Simulation summary

We ran DFT-HSE06 on TiWNbC3 in P3m1 and found that its elastic modulus C33 is 593.3 GPa, its elastic modulus C44 is 249.2 GPa, its Poisson's ratio (Voigt–Reuss–Hill average) is 0.222, its longitudinal sound velocity vl (polycrystalline) is 8.164 km s⁻¹, its polycrystalline transverse sound velocity is 4.878 km s⁻¹ and its θD from elastic constants is 736.8 K.
We ran DFT-PBEsol on tetragonal RbBaBi in P4/nmm and found that its elastic modulus C33 is 26.09 GPa, its elastic modulus C44 is 4.62 GPa, its Poisson's ratio (Voigt–Reuss–Hill average) is 0.312, its longitudinal sound velocity vl (polycrystalline) is 2.252 km s⁻¹, its polycrystalline transverse sound velocity is 1.176 km s⁻¹ and its θD from elastic constants is 105.2 K.
We ran DFT-PBEsol on Ti3MgN2 in P63/mmc and found that its elastic modulus C33 is 230.8 GPa, its elastic modulus C44 is 72.54 GPa, its Poisson's ratio (Voigt–Reuss–Hill average) is 0.220, its longitudinal sound velocity vl (polycrystalline) is 7.889 km s⁻¹, its polycrystalline transverse sound velocity is 4.729 km s⁻¹ and its θD from elastic constants is 667.9 K.
When rhombohedral Ca₂RuZn₃ in R3̄m is calculated with DFT-HSE06, the elastic modulus C33 is 119.8 GPa, the elastic modulus C44 is 31.96 GPa, the Poisson's ratio (Voigt–Reuss–Hill average) is 0.324, the longitudinal sound velocity vl (polycrystalline) is 4.462 km s⁻¹, the polycrystalline transverse sound velocity is 2.277 km s⁻¹ and the θD from elastic constants is 284.2 K.
We ran DFT-r2SCAN on Ti2Ir3Al in P4/mmm and found that its elastic modulus C33 is 381.0 GPa, its elastic modulus C44 is 103.7 GPa, its Poisson's ratio (Voigt–Reuss–Hill average) is 0.300, its longitudinal sound velocity vl (polycrystalline) is 5.443 km s⁻¹, its polycrystalline transverse sound velocity is 2.910 km s⁻¹ and its θD from elastic constants is 397.8 K.
When V4WRu in P4/mmm is calculated with DFT-PBEsol, the elastic modulus C33 is 423.4 GPa, the elastic modulus C44 is 74.37 GPa, the Drude ħω_p (rms average over x, y and z) is 5.921 eV, the basal-plane Drude plasma energy ħω_p is 6.346 eV, the bare c-axis plasma frequency ωp,c is 4.961 eV and the mean ρ0 × λ over crystal directions is 8.959 10⁻¹⁶ Ω m².
When tetragonal LiIn₃Sb₂Te₂ in P4̄m2 is calculated with DFT-PBEsol, the elastic modulus C33 is 39.59 GPa, the elastic modulus C44 is 16.65 GPa, the Poisson's ratio (Voigt–Reuss–Hill average) is 0.305, the longitudinal sound velocity vl (polycrystalline) is 3.147 km s⁻¹, the polycrystalline transverse sound velocity is 1.666 km s⁻¹ and the θD from elastic constants is 172.1 K.
We ran DFT-r2SCAN on Ni2CuAl in P4/mmm and found that its elastic modulus C33 is 229.9 GPa, its elastic modulus C44 is 145.8 GPa, its Poisson's ratio (Voigt–Reuss–Hill average) is 0.298, its longitudinal sound velocity vl (polycrystalline) is 6.273 km s⁻¹, its polycrystalline transverse sound velocity is 3.363 km s⁻¹ and its θD from elastic constants is 499.6 K.
When rhombohedral CoNiGe₂Si₂ in R3̄m is calculated with DFT-PBEsol, the elastic modulus C33 is 238.5 GPa, the elastic modulus C44 is 53.32 GPa, the Poisson's ratio (Voigt–Reuss–Hill average) is 0.327, the longitudinal sound velocity vl (polycrystalline) is 6.009 km s⁻¹, the polycrystalline transverse sound velocity is 3.047 km s⁻¹ and the θD from elastic constants is 424.8 K.
We ran DFT-PBEsol on trigonal BaPb₂S₃ in P3̄m1 and found that its elastic modulus C33 is 80.01 GPa, its elastic modulus C44 is 44.22 GPa, its Poisson's ratio (Voigt–Reuss–Hill average) is 0.277, its longitudinal sound velocity vl (polycrystalline) is 3.806 km s⁻¹, its polycrystalline transverse sound velocity is 2.113 km s⁻¹ and its θD from elastic constants is 231.4 K.
We ran DFT-PBEsol on tetragonal CaMgSi₂N₄ in I4̄ and found that its elastic modulus C33 is 129.0 GPa, its elastic modulus C44 is 128.3 GPa, its Poisson's ratio (Voigt–Reuss–Hill average) is 0.269, its longitudinal sound velocity vl (polycrystalline) is 8.785 km s⁻¹, its polycrystalline transverse sound velocity is 4.941 km s⁻¹ and its θD from elastic constants is 730.8 K.
We ran HSE12s on tetragonal CuIn₃P₂S₂ in P4̄m2 and found that its elastic modulus C33 is 88.21 GPa, its elastic modulus C44 is 41.47 GPa, its Poisson's ratio (Voigt–Reuss–Hill average) is 0.300, its longitudinal sound velocity vl (polycrystalline) is 4.841 km s⁻¹, its polycrystalline transverse sound velocity is 2.586 km s⁻¹ and its θD from elastic constants is 299.8 K.
Experiment gives Ti3AlCN (312 MAX phase, P63/mmc) a Debye temperature of 795 K (from elastic constants). Experiment gives Ti3AlCN (alloy, P63/mmc) a Poisson's ratio of 0.209 (300 K, resonant ultrasound spectroscopy), a longitudinal speed of sound of 9.092 km/s (99% dense, resonant ultrasound spectroscopy) and a transverse speed of sound of 5.514 km/s (99% dense, resonant ultrasound spectroscopy). We ran DFT-PBEsol on Ti₃AlCN MAX phase in P3̄m1 and found that its elastic modulus C33 is 316.6 GPa, its elastic modulus C44 is 138.4 GPa, its Poisson's ratio (Voigt–Reuss–Hill average) is 0.195, its longitudinal sound velocity vl (polycrystalline) is 8.896 km s⁻¹, its polycrystalline transverse sound velocity is 5.478 km s⁻¹ and its θD from elastic constants is 784.5 K.
When hexagonal NbNi₅ in P6̄2m is calculated with DFT-HSE06, the elastic modulus C33 is 393.6 GPa, the elastic modulus C44 is 67.89 GPa, the Poisson's ratio (Voigt–Reuss–Hill average) is 0.351, the longitudinal sound velocity vl (polycrystalline) is 5.879 km s⁻¹, the polycrystalline transverse sound velocity is 2.818 km s⁻¹ and the θD from elastic constants is 418.6 K.
We ran DFT-PBEsol on rhombohedral Sr₂BN₂Cl in R3̄m and found that its elastic modulus C33 is 75.68 GPa, its elastic modulus C44 is 11.91 GPa, its Poisson's ratio (Voigt–Reuss–Hill average) is 0.346, its longitudinal sound velocity vl (polycrystalline) is 4.664 km s⁻¹, its polycrystalline transverse sound velocity is 2.261 km s⁻¹ and its θD from elastic constants is 278.0 K.
When tetragonal Pd₂Ag₂Zn in I4/mmm is calculated with HISS, the elastic modulus C33 is 141.3 GPa, the elastic modulus C44 is 64.30 GPa, the Poisson's ratio (Voigt–Reuss–Hill average) is 0.329, the longitudinal sound velocity vl (polycrystalline) is 4.127 km s⁻¹, the polycrystalline transverse sound velocity is 2.083 km s⁻¹ and the θD from elastic constants is 277.8 K.
When LaPdAs in I41md is calculated with DFT-HSE06, the elastic modulus C33 is 185.2 GPa, the elastic modulus C44 is 29.70 GPa, the Poisson's ratio (Voigt–Reuss–Hill average) is 0.333, the longitudinal sound velocity vl (polycrystalline) is 4.385 km s⁻¹, the polycrystalline transverse sound velocity is 2.192 km s⁻¹ and the θD from elastic constants is 258.9 K.
When tetragonal YFe₂Ga₂C in P4/mmm is calculated with DFT-HSE06, the elastic modulus C33 is 243.8 GPa, the elastic modulus C44 is 116.9 GPa, the Poisson's ratio (Voigt–Reuss–Hill average) is 0.211, the longitudinal sound velocity vl (polycrystalline) is 6.694 km s⁻¹, the polycrystalline transverse sound velocity is 4.053 km s⁻¹ and the θD from elastic constants is 562.5 K.
When hexagonal Zr₄AuGaN₂ in P6̄m2 is calculated with DFT-PBEsol, the elastic modulus C33 is 278.2 GPa, the elastic modulus C44 is 67.91 GPa, the Poisson's ratio (Voigt–Reuss–Hill average) is 0.305, the longitudinal sound velocity vl (polycrystalline) is 5.522 km s⁻¹, the polycrystalline transverse sound velocity is 2.923 km s⁻¹ and the θD from elastic constants is 386.7 K.
When tetragonal WMoGeSi₃ in P4/mmm is calculated with DFT-PBEsol, the elastic modulus C33 is 488.3 GPa, the elastic modulus C44 is 195.8 GPa, the Poisson's ratio (Voigt–Reuss–Hill average) is 0.170, the longitudinal sound velocity vl (polycrystalline) is 7.196 km s⁻¹, the polycrystalline transverse sound velocity is 4.536 km s⁻¹ and the θD from elastic constants is 621.2 K.
We ran DFT-PBEsol on tetragonal RuIr₂CuAl₄ in P4mm and found that its elastic modulus C33 is 273.6 GPa, its elastic modulus C44 is 128.6 GPa, its Poisson's ratio (Voigt–Reuss–Hill average) is 0.271, its longitudinal sound velocity vl (polycrystalline) is 5.816 km s⁻¹, its polycrystalline transverse sound velocity is 3.258 km s⁻¹ and its θD from elastic constants is 457.0 K.
We ran DFT-PBEsol on trigonal WSi₅C₆ in P3m1 and found that its elastic modulus C33 is 519.6 GPa, its elastic modulus C44 is 116.1 GPa, its Poisson's ratio (Voigt–Reuss–Hill average) is 0.224, its longitudinal sound velocity vl (polycrystalline) is 9.197 km s⁻¹, its polycrystalline transverse sound velocity is 5.482 km s⁻¹ and its θD from elastic constants is 819.1 K.
When trigonal Co₂SnSi₂ in P3̄m1 is calculated with DFT-PBEsol, the elastic modulus C33 is 351.6 GPa, the elastic modulus C44 is 60.84 GPa, the Poisson's ratio (Voigt–Reuss–Hill average) is 0.358, the longitudinal sound velocity vl (polycrystalline) is 5.684 km s⁻¹, the polycrystalline transverse sound velocity is 2.676 km s⁻¹ and the θD from elastic constants is 374.2 K.
When Ti2RhPtGa2 in P-6m2 is calculated with DFT-PBEsol, the elastic modulus C33 is 240.2 GPa, the elastic modulus C44 is 25.78 GPa, the Drude ħω_p (rms average over x, y and z) is 4.811 eV, the basal-plane Drude plasma energy ħω_p is 3.789 eV, the bare c-axis plasma frequency ωp,c is 6.381 eV and the mean ρ0 × λ over crystal directions is 10.48 10⁻¹⁶ Ω m².